First-principles data

According to AM05, LaO6Sc3 [Imm2] (+0.5% (010) biaxial strain) has a calculated smallest valence-to-conduction band gap at the same k-point of 3.501 eV.
According to PET-OMat-S (machine-learned potential), TaMnNi6 [P4/mmm] has a bulk modulus K of 194 GPa.
At the HSE06 level, GeMn2Rh3 [P-3m1] shows a net magnetization of 1.58 μB per atom.
At the SevenNet-l3i5+D3(BJ) (machine-learned potential) level, Hg4MgSe7Zn2 [Imm2] shows a bulk modulus K of 51 GPa.
At the LDA level, AgAlZr [P-62m] (at the lattice parameters of ZrPtAl) shows a D(E) averaged from about 0.2 eV below to about 0.2 eV above E_F of 0.689 states/eV per atom.
At the PET-OMat-S (machine-learned potential) level, CoRuSi2Ti2 [R3m] shows a heat of formation of -0.36 eV atom⁻¹.
At the r2SCAN level, CaO5V2 [Pmmn] (remark: not the ground state) shows a length of lattice vector a of 3.577 Å, a lattice parameter b of 11.30 Å, a unit-cell parameter c of 4.961 Å, a density of 3.674 g/cc and an avg. NN distance r_NN of 1.846 Å. As measured, CaO5V2 (Pmmn) has a = 3.6 Å (X-ray diffraction, on the paper's own axes).
According to mBEEF, BeMnS2 [I-42d] has a calculated E_gap of 2.97 eV.
At the HSE06 level, AsCd2Cs4Mg2Sb3 [Fmm2] (1.5 GPa) shows a calculated E_gap of 0.84 eV.
At the DD-r2SCANH level, AlCuMg2S4 [I-42m] shows a calculated E_gap of 4.05 eV.
According to vdW-DF3-opt2, ordered TiIn0.5Al0.5 [P4/mmm] has a D(E) averaged from about 0.2 eV below to about 0.2 eV above E_F of 0.833 states/eV per atom and a mean Fermi speed of 3.093 10⁵ m/s.
At the HSE06 level, Ag5Cu3 [I4mm] (-1% uniaxial strain along [100]) shows a D(E) averaged from about 0.2 eV below to about 0.2 eV above E_F of 0.211 states/eV per atom, a strain energy E_s of 0.525 meV/atom and a uniaxial tensile stress (negative in compression) of -0.771 GPa.
According to vdW-DF2, inverse perovskite AlNTi3 (+3% (111) biaxial strain) has a calculated E_gap of 0.00 eV.
At the v2-sregTM level, D019 SnTi3 [P6_3/mmc] (under uniaxial strain of +1.5% in the [0001] direction, other dimensions fixed) shows a calculated E_gap of 0.00 eV.
At the PBEsol level, BePb4S5 [R-3m] shows a heat of formation of -0.44 eV atom⁻¹.
According to WC, Ni has a D(E) averaged from about 0.2 eV below to about 0.2 eV above E_F of 1.646 states/eV per atom, a mean Fermi speed of 2.847 10⁵ m/s, a spin polarization near the Fermi level of -79.40 % and a maximum spin magnetic moment on a single atom of 0.653 Bohr magnetons. Experiment gives it an ordered moment of 0.6 μB (fcc, for Ni, 0 K, neutron diffraction).
At the HSE03 level, FeO4Sb [I4_1md] shows a calculated E_gap of 2.60 eV.
According to PBEsol, CuPt7 [Fm-3m] (5 GPa) has a D(E) averaged from about 0.2 eV below to about 0.2 eV above E_F of 1.141 states/eV per atom.
According to rVV10, CS2 [Pnma] has a calculated E_gap of 2.57 eV.
According to r2SCAN, C2HfMo2 [R-3m] has a volume per atom of 12.4 Å^3/atom.
According to r2SCAN, AlCuNd [P-62m] has a D(E) averaged from about 0.2 eV below to about 0.2 eV above E_F of 1.061 states/eV per atom, a spin polarization near the Fermi level of 58.58 % and a maximum spin magnetic moment on a single atom of 2.877 Bohr magnetons.
According to vdW-DF-cx, Mg3O6Rh [R-3] (remark: doubtful: it includes the strain energy of another functional's geometry) has a heat of formation of -2.02 eV atom⁻¹.
According to PBEsol+DMFT, CrPd6Rh [P4/mmm] (-1% (110) biaxial strain) has a largest screened d-shell local moment in the paramagnetic phase of 4.118 Bohr magnetons and a largest instantaneous d-shell magnetic moment of 4.245 Bohr magnetons.
According to SOGGA11, O4Pb3 [Pbam] has a harmonic mean of the directional hole effective masses of 0.753 m₀.